DFT results

When the ordered PbS$_{0.5}$Se$_{0.5}$(11-20) surface in P3m1, No. 156 (10.4 Å thick film) is calculated with HSE06, the electron affinity is 3.8 eV.
We ran PBEsol on NaLi$_5$S$_6$ in Amm2, No. 38 and found that its formation energy is -0.9 eV/atom.
When alpha-quartz SiO2 in P3121 is calculated with PBE+D3, the theoretical smallest direct gap is 6.289 eV. As measured, SiO2 (P42/mnm) has an optical gap of 8.75 eV (single crystal, 290 K, optical absorption threshold).
When RbKCu$_2$O$_4$ in Amm2, No. 38 is calculated with PW91, the electron effective mass is 1.36 m_e.
When a 2D sheet of CoPd$_5$I$_2$ in I4/mmm, No. 139 (2 ML) is calculated with rVV10, the work function is 4.7 eV.
When a phosphorus substitutional on selenium (PSe) (next to 3 W) in ordered W$_{0.5}$Mo$_{0.5}$Se$_2$ in P-6m2, No. 187 (1 of 16 replaced) is calculated with r2SCAN+D3(BJ), the lattice constant a is 3.306 Å, the lattice constant c is 12.84 Å, the mean distance from the doped site to its 3 nearest neighbours is 2.399 Å and the change in volume per atom is -1.226 %.
When a neutral silicon monovacancy (VSi) (site 7 of 8) in ordered Ge$_{0.2}$Si$_{0.8}$ in Cm, No. 8 (30-atom simulation cell, Si-rich chemical potentials) is calculated with MS2 (remark: doubtful: it includes the strain energy of another functional's geometry), the formation energy is 4.6 eV.
When neutral magnesium on the gold site (MgAu) in Mg$_2$AuCu$_3$ in R-3m, No. 166 (-0.75% biaxial strain in the (0001) plane (cubic {111}), 24-atom supercell) is calculated with WC, the density of states within about 0.4 eV of the Fermi level is 0.371 states/eV per atom.
We ran PBE on a neutral aluminum monovacancy (VAl) (site 3 of 3) in YGa$_2$Al$_3$N$_6$ in Cm, No. 8 (36-atom supercell) and found that its mean outward shift of the defect site's first shell of neighbours is 0.300 Å and its largest shift of a host atom is 0.404 Å.
We ran LDA on B2 FeRh in Pm-3m and found that its density of states within about 0.4 eV of the Fermi level is 1.288 states/eV per atom, its spin polarisation near the Fermi level is -39.94 % and its largest spin moment on one atom is 3.010 μB. Measurements on it find an ordered moment of 3.17 μB (CsCl type, for Fe, ferromagnetic state above 320 K, near-equiatomic).
We ran PBEsol on Al$_4$P$_3$N in P-43m, No. 215 and found that its density is 2.570 g/cm³, its mean distance to the nearest neighbour is 2.121 Å, its lattice constant a is 5.178 Å, its mean distance from N to its 4 nearest neighbours is 1.992 Å and its mean distance from P to its 4 nearest neighbours is 2.337 Å.
We ran HSE06@PBE on a sheet of MoSeS in Pm (2 layers) (remark: doubtful) and found that its electron affinity is 3.7 eV.
When a neutral fluorine interstitial (F$_\text{i}$) in TiSn$_2$Se$_6$ in P-3m1, No. 164 (supercell size: 36 atoms, reference: pure elements) is calculated with rev-vdW-DF2 (remark: doubtful: it includes the strain energy of another functional's geometry), the formation energy is -1.5 eV.
We ran PBE on SnSi4Ge2C3 in Cm and found that its formation energy is 0.3 eV/atom.
We ran PBEsol on the LiSbTe$_2$(11-20) surface in R-3m, No. 166 (8.5 Å thick film) and found that its electron affinity is 4.1 eV.
When a 2D sheet of PbGe$_3$SSe$_2$Te is calculated with HSE06@PBE, the theoretical band gap is 1.5 eV.
We ran PBE on the ordered Hf$_{0.5}$Zr$_{0.5}$O$_2$(110) surface in I4$_1$/a, No. 88 (7.2 Å thick film) and found that its surface energy is 0.9 J/m2.
When the PtIn$_2$(111) surface in Fm-3m, No. 225 (7.5 Å thick film) is calculated with PBE, the mean distance to the nearest neighbour is 2.793 Å, the distance between the film's outermost nuclei is 5.543 Å and the shortest distance between two atoms is 2.791 Å.
When the (110) surface of TiS$_2$ (titanium disulfide) in I-42d, No. 122 (5.7 Å thick film) is calculated with PBE (remark: doubtful: the cells may differ in a second way, such as a distortion that only some of them made, so their differences needn't come from the stated change), the electron affinity is 5.3 eV.
We ran vdW-DF-cx on a sheet of SnO in Pbcm (2 layers) and found that its theoretical band gap is 1.9 eV. In the lab, SnO (P4/nmm) shows an optical gap of 4.2 eV (nanostructure, 1 layer, electron energy-loss onset).
We ran PBE on the (110) surface of zinc-blende GaN in F-43m (14.6 Å film) and found that its electron affinity is 4.1 eV. When GaN (P63mc) is measured, the electron affinity is 4.11 eV.
We ran MACE-MPA-0 (machine-learned potential) on Mn substituting for Ag in KAg2SbS4 in I-42m (1 in 8) and found that its substitution energy is -0.6 eV.
When the (001) surface of Au (gold) in Fm-3m, No. 225 (8.2 Å thick film) is calculated with EAM (force field), the surface energy is 0.9 J/m2. Experiment gives Au (Fm-3m) a mean surface energy of 1.4 J/m² (solid-vapor).
When a sheet of Ta2V2TeSe7 is calculated with PBEsol, the magnetic moment is 0.2 μB/atom.